ZrTiO4 (space group P-4m2, no. 115), at 6 GPa
functional: rSCAN
calculated direct band gap: 2.875 eV
experiment: ZrTiO4 (alloy, Pbcn) at ambient pressure: band gap 3.65 eV (diffuse reflectance at room temperature)

C (space group Fd-3m, no. 227), +0.75% biaxial strain in the (111) plane
functional: hybrid DFT (HSE06)
calculated direct band gap: 6.841 eV
experiment: unstrained C (diamond, Fd-3m): smallest direct gap 7.3 eV

GeSiN2O (space group Cm, no. 8), -1.5% uniaxial strain along [010]
functional: optB88-vdW
calculated direct band gap: 3.339 eV

Ga6Se5S (space group Cm)
functional: DFT (LDA)
calculated direct band gap: 0.702 eV

wurtzite ZnSe
functional: GW (G₀W₀@PBEsol)
calculated direct band gap: 2.367 eV
experiment: band gap 2.83 eV (wurtzite, 300 K, direct)

TiO2 (space group P42/nmc)
functional: PBE+U
calculated direct band gap: 2.724 eV
experiment: TiO2 (anatase, I41/amd): smallest direct gap 3.5 eV

wurtzite InP (space group P63mc)
functional: GW (G₀W₀@LDA)
calculated direct band gap: 1.314 eV
experiment: InP (P63mc): band gap 1.42 eV (nanostructure, 300 K, photoluminescence)

SiO2 (space group I41/amd)
functional: PBE0
calculated direct band gap: 9.467 eV
experiment: SiO2 (P42/mnm): optical gap 8.75 eV (single crystal, 290 K, optical absorption threshold)

aluminate sodalite Cd4Al6O12S
functional: PBE0@PBE
calculated direct band gap: 5.099 eV

Al3PAsSb (space group P3m1, no. 156), -1.5% biaxial strain in the (0001) plane
functional: LAK
calculated direct band gap: 1.279 eV

InGaAl2P4 (space group P-42m), -2.4% uniaxial strain along [001]
functional: PBEsol+SOC
calculated direct band gap: 1.590 eV

TaNbO5 (space group P2_1/m, no. 11)
functional: hybrid DFT (HSE06)
calculated direct band gap: 4.191 eV

RbTlO (space group P4/nmm, no. 129)
functional: PBEsol+D3(BJ)
calculated direct band gap: 1.020 eV

GeS2 (space group P42/nmc), -3% biaxial strain in the (001) plane
functional: HSE06@PBE
calculated direct band gap: 2.640 eV

portlandite CaH2O2, +1.5% biaxial strain in the (0001) plane, other dimensions held
functional: rSCAN
calculated direct band gap: 4.749 eV

Mg2ZrSiO6 (space group R3, no. 146)
functional: hybrid DFT (HSE06)
calculated direct band gap: 6.450 eV

GaAs, +6.75% shear strain between [110] and [001]
functional: PBE0@PBE
calculated direct band gap: 1.078 eV
experiment: unstrained GaAs (cubic, F-43m): band gap 1.4 eV (298 K)

CdSe, sheet
functional: hybrid DFT (HSE06)
calculated direct band gap: 2.583 eV

Ga4TeSSe2, 2D slab
functional: PBE+D4
calculated direct band gap: 1.493 eV

Ge3Sn2SiN8 (space group Pm, no. 6), +1% uniaxial strain along [100]
functional: HSE06@PBE
calculated direct band gap: 2.788 eV

In2GaAl3N6 (space group Cm, no. 8)
functional: DFT-PBE
calculated direct band gap: 1.429 eV

InSc3N4 (space group P-6m2, no. 187)
functional: DFT-PBEsol
calculated direct band gap: 1.278 eV

BaCaTi2O6 (space group Pm)
functional: DFT (LDA)
calculated direct band gap: 2.265 eV

moissanite-6H (SiC), started as P63mc (form 2)
functional: GFN1-xTB (tight binding)
calculated direct band gap: 2.961 eV
experiment: SiC (cubic, F-43m): smallest direct gap 6.0 eV (300 K)

Mg3ZnO4 (space group Imm2), -1% uniaxial strain along [100]
functional: HSE06@PBE
calculated direct band gap: 4.305 eV

Mg2SSe (space group P4/mmm, no. 123), -0.75% uniaxial strain along [110]
functional: HSE06@PBE
calculated direct band gap: 3.269 eV

Al3PAs2 (space group P3m1, no. 156), +0.5% biaxial strain in the (11-20) plane
functional: HSE06@PBE
calculated direct band gap: 2.675 eV

rutile GeO2 (space group P4_2/mnm, no. 136), +2.4% biaxial strain in the (001) plane, other dimensions held
functional: HSE06@PBE
calculated direct band gap: 2.931 eV
experiment: unstrained GeO2 (rutile, P42/mnm): band gap 4.68 eV (10 K, optical absorption)

cubic SrTiO3
functional: r²SCAN0
calculated direct band gap: 4.720 eV
experiment: smallest direct gap 3.85 eV (spectroscopic ellipsometry at room temperature)

calcite CaCO3
functional: r²SCAN+rVV10
calculated direct band gap: 5.749 eV

MgCd5Se3Te3 (space group P3m1, no. 156), +0.5% uniaxial strain along [0001]
functional: HSE06@PBE
calculated direct band gap: 1.020 eV

CdI2-type HfS2, +2.25% shear strain between [1-100] and [0001]
functional: GW (G₀W₀@PBE)
calculated direct band gap: 2.794 eV